First-principles data

[DFT (r2SCAN)] Sc2BiSe (R-3m, #166): bulk modulus = 73 GPa
[DFT (r2SCAN)] LaPd5Ge3 (Cmcm): formation energy = -0.68 eV per atom
[DFT (r2SCAN)] Y3Ni6Al2 (Im-3m, #229): volume = 15.9 Å³ per atom; vs lab value: volume 16.10 Å³/atom (diffraction)
[DFT (r2SCAN)] TiSnS2 (R-3m, #166): density = 4.51 g/cm³, energy above competing phases = 35 meV/atom, cohesive energy = 4.58 eV/atom, states at Fermi level = 0.57 per eV per atom
[DFT (r2SCAN)] Be15CrS16 (R3m, #160): volume = 14.9 Å³ per atom
[r2SCAN+rVV10] Th2ZnGa3 (Fmmm, #69): computed band gap = 0.00 eV
[G0W0 with spin-orbit coupling] Bi2Te2O5(TeO3)2 (P21/c): computed band gap = 4.22 eV
[DFT (r2SCAN)] Mn5Fe5Si6 (110) surface (Amm2, #38), spin-paired calculation: work function = 4.87 eV